{"compound": "Y2SbTe", "space_group": "P4/mmm", "method": "GGA-PBEsol", "energy of formation [eV/atom]": -1.34}
{"compound": "K2CaSn2S4", "space_group": "C2/m", "method": "SevenNet-l3i5 (machine-learned potential)", "energy of formation [eV/atom]": -1.10}
{"compound": "Ba3MgAg2", "space_group": "P4/mmm", "method": "SevenNet-l3i5 (machine-learned potential)", "energy of formation [eV/atom]": -0.21}
{"compound": "Sc6Al2N", "space_group": "Fm-3m", "method": "HSE", "energy of formation [eV/atom]": -0.75}
{"compound": "CaNiSi3", "space_group": "I4mm", "method": "DFT-LDA", "remark": "doubtful: it includes the strain energy of another functional's geometry", "energy of formation [eV/atom]": -0.61}
{"compound": "In2Ga2Se3S", "space_group": "Fmm2", "method": "SCAN+rVV10", "remark": "doubtful: it includes the strain energy of another functional's geometry", "energy of formation [eV/atom]": -0.55}
{"compound": "ZnGeN2", "space_group": "I-42d", "method": "SOGGA", "remark": "doubtful: it includes the strain energy of another functional's geometry", "energy of formation [eV/atom]": -0.34}
{"compound": "alpha-BiB3O6", "space_group": "C2", "method": "DFT-LDA", "remark": "doubtful: it includes the strain energy of another functional's geometry", "energy of formation [eV/atom]": -2.44}
{"compound": "Zr2NiCu", "space_group": "P21/m", "method": "r²SCAN", "energy of formation [eV/atom]": -0.30}
{"compound": "CoGa3", "space_group": "P4_2/mnm", "measured": "formation enthalpy -118 kJ/mol (give or take 0.023, by high-temperature direct synthesis calorimetry)", "method": "GGA-PBEsol", "energy of formation [eV/atom]": -0.31}
{"compound": "RuNi2Cu", "space_group": "R3m", "method": "r2SCAN+rVV10", "energy of formation [eV/atom]": 0.17}
{"compound": "Ta5RhPt4", "space_group": "P4/mmm", "method": "PET-MAD-S 1.6 (machine-learned potential)", "energy of formation [eV/atom]": -0.63}
{"compound": "Sc4SnGeO4", "space_group": "Cmmm", "method": "MACE-MPA-0 (machine-learned potential)", "energy of formation [eV/atom]": -2.54}
{"compound": "AgAuAsPO4", "space_group": "Pm", "method": "rev-vdW-DF2", "energy of formation [eV/atom]": -0.92}
{"compound": "Ca4Mg2CoRh3", "space_group": "C2", "method": "GGA-PBEsol", "energy of formation [eV/atom]": -0.22}
{"compound": "Hf4V3Fe3W2", "space_group": "R-3m", "method": "r²SCAN", "energy of formation [eV/atom]": -0.09}